| Crystal | Space group | Case | Functional | Remark | Result | measured |
|---|---|---|---|---|---|---|
| PdAgZn2 | Fm-3m | - | DFT (PBEsol) | - | DOS near E_F (about ±0.2 eV) 0.308 states/eV per atom; average Fermi velocity 11.45 10⁵ m/s; Voigt–Reuss–Hill shear modulus 29.72 GPa; Hill Young's modulus E_H 83.27 GPa; C11 147.3 GPa; C12 137.1 GPa | - |
| Sc2HfAu | P4/mmm | - | OFR2 | - | DOS near E_F (about ±0.2 eV) 1.092 states/eV per atom; average Fermi velocity 2.659 10⁵ m/s | - |
| WGe2 | P6222 | - | DFT-LDA | - | DOS near E_F (about ±0.2 eV) 0.290 states/eV per atom | - |
| Ca3ZnAl3In2 | P-62m | - | DFT (PBEsol) | - | DOS near E_F (about ±0.2 eV) 0.402 states/eV per atom; Voigt–Reuss–Hill shear modulus 31.12 GPa; Hill Young's modulus E_H 77.63 GPa; C11 83.97 GPa; C12 25.72 GPa; C13 42.91 GPa | - |
| Zr2CO | R3m | cell parameters taken from Ti2CO | hybrid DFT (HSE06) | - | DOS near E_F (about ±0.2 eV) 0.110 states/eV per atom | - |
| NbFeNiSi2 | I-4m2 | on the lattice of ZrFeNiSi2 | DFT-LDA | - | DOS near E_F (about ±0.2 eV) 0.679 states/eV per atom | - |
| ZrSi2 | I4/mmm | - | r2SCAN+rVV10 | - | DOS near E_F (about ±0.2 eV) 0.692 states/eV per atom; average Fermi velocity 5.294 10⁵ m/s; total energy with respect to the Cmcm structure 317.3 meV per atom | - |
| TiVMoCo | F-43m | - | M06-SX | - | DOS near E_F (about ±0.2 eV) 0.161 states/eV per atom; average Fermi velocity 3.589 10⁵ m/s | - |
| Sc3Ru2Si | P4/mmm | cell parameters taken from Sc3Ru2Ga | DFT-LDA | - | DOS near E_F (about ±0.2 eV) 0.427 states/eV per atom | - |
| Cu2Sb-type MnAlGe | - | under uniaxial strain of -2% in the [001] direction | vdW-DF-cx | - | DOS near E_F (about ±0.2 eV) 0.570 states/eV per atom; spin polarization near E_F -21.33 %; largest on-site spin moment 2.030 μ_B | unstrained MnAlGe (P4/nmm): ordered moment 1.4 μB (powder, for Mn, neutron diffraction) |
| VCr2 | C2/m | - | DFT (r2SCAN) | - | DOS near E_F (about ±0.2 eV) 0.568 states/eV per atom | - |
| Ir2CuZn | C2/m | - | DFT-LDA | - | DOS near E_F (about ±0.2 eV) 0.867 states/eV per atom; average Fermi velocity 3.496 10⁵ m/s | - |
| Au3SF2 | Immm | +2.4% strain along [100], no Poisson relaxation | vdW-DF3-opt1 | - | DOS near E_F (about ±0.2 eV) 0.254 states/eV per atom; strain energy 3.209 meV per atom; stress along the uniaxial loading direction (positive for tension) 2.633 GPa | - |
| HfZrSe2Te2 | Cm | -3% biaxial strain in the (100) plane | r2SCAN+D3(BJ) | - | DOS near E_F (about ±0.2 eV) 0.201 states/eV per atom; strain energy 17.34 meV per atom; average in-plane normal stress (+ tensile, − compressive) -3.459 GPa | - |
| V3Cu | Cmmm | at 10 GPa | hybrid DFT (HSE06) | - | DOS near E_F (about ±0.2 eV) 0.616 states/eV per atom; average Fermi velocity 4.511 10⁵ m/s | - |
| HfFe5 | F-43m | at 5 GPa | hybrid DFT (HSE06) | - | DOS near E_F (about ±0.2 eV) 0.176 states/eV per atom; spin polarization near E_F 47.65 %; largest on-site spin moment 3.156 μ_B | - |
| Sn2TiSe4Te2 | C2/m | at 6 GPa | HSE06+D3(BJ) | - | DOS near E_F (about ±0.2 eV) 0.253 states/eV per atom | - |
| NbRu2In | Fm-3m | - | DFT (r2SCAN) | - | DOS near E_F (about ±0.2 eV) 0.078 states/eV per atom | - |
| LaGa2Ge2 | I4/mmm | - | optB88-vdW | - | DOS near E_F (about ±0.2 eV) 0.363 states/eV per atom | - |
| Ba4CoCuAg2N2 | I4/mmm | - | DFT (PBEsol) | - | DOS near E_F (about ±0.2 eV) 0.480 states/eV per atom; Voigt–Reuss–Hill shear modulus 29.36 GPa; Hill Young's modulus E_H 75.29 GPa; C11 78.22 GPa; C12 44.53 GPa; C13 24.73 GPa | - |
| Cs2AuCdI | P4/nmm | at 6 GPa | rMS-RPBEl | doubtful | DOS near E_F (about ±0.2 eV) 0.232 states/eV per atom | - |
| Mo4ZnGeC2 | P-6m2 | - | DFT (r2SCAN) | - | DOS near E_F (about ±0.2 eV) 0.455 states/eV per atom | - |
| Nb5Cr | Cmmm | at 20 GPa | DFT (r2SCAN) | - | DOS near E_F (about ±0.2 eV) 1.102 states/eV per atom | - |
| Sc3GeTe2 | P-3m1 | - | HISS+SOC | - | DOS near E_F (about ±0.2 eV) 0.332 states/eV per atom | - |
| MoTeS4 | P2/m | +3% biaxial strain in the (100) plane | optB88-vdW | - | DOS near E_F (about ±0.2 eV) 0.319 states/eV per atom; spin polarization near E_F 54.44 %; largest on-site spin moment 1.705 μ_B | - |
| Zr2TiPtSi4 | Pm | - | hybrid DFT (HSE06) | doubtful: the average over energy may be far from the value at the Fermi level itself, and can even change the other way | DOS near E_F (about ±0.2 eV) 0.258 states/eV per atom | - |
| TiCr5 | C2/m | - | HSEsol | - | DOS near E_F (about ±0.2 eV) 0.446 states/eV per atom | - |
| Ag2AsS3 | Imm2 | (100)-plane biaxial strain: -4.5%, cell clamped out of plane | DFT (r2SCAN) | doubtful: the average over energy may be far from the value at the Fermi level itself, and can even change the other way | DOS near E_F (about ±0.2 eV) 0.539 states/eV per atom | - |
| fluorite-type CoSi2 | Fm-3m | - | DFT-LDA | - | DOS near E_F (about ±0.2 eV) 0.336 states/eV per atom; average Fermi velocity 7.585 10⁵ m/s | - |
| Ga3SeS | P2/m | - | DFT (r2SCAN) | - | DOS near E_F (about ±0.2 eV) 0.246 states/eV per atom | - |
| ordered V3Ge0.5Sn0.5 | Pm-3 | - | hybrid DFT (HSE06) | - | DOS near E_F (about ±0.2 eV) 1.115 states/eV per atom | - |
| Al2In2N2PAs | Pmm2 | +1% equibiaxial strain in (100) | DFT-LDA | - | DOS near E_F (about ±0.2 eV) 0.167 states/eV per atom | - |